LuBi2O4Br (P4/mmm): calculated and measured properties

Volume: expt.: 16.82 Å³/atom (diffraction) | calculated: r2SCANh 16.99 Å³/atom; DFT-PBEsol 16.72 Å³/atom; DFT-PBE 17.65 Å³/atom; PET-OMAD-S (machine-learned potential) 16.89 Å³/atom; PET-OMat-S+D3(BJ) (machine-learned potential) 16.81 Å³/atom; DFT (LDA) 16.09 Å³/atom; MACE-MPA-0 (machine-learned potential) 17.33 Å³/atom; DFT (r2SCAN) 17.1 Å³/atom; vdW-DF-cx 16.79 Å³/atom; r2SCAN+rVV10 16.78 Å³/atom
Lattice constant a: expt.: 3.841 Å (diffraction) | calculated: DFT-PBE 3.872 Å; DFT-PBEsol 3.839 Å
Lattice constant c: expt.: 9.12 Å (diffraction) | calculated: DFT-PBE 9.324 Å; DFT-PBEsol 9.073 Å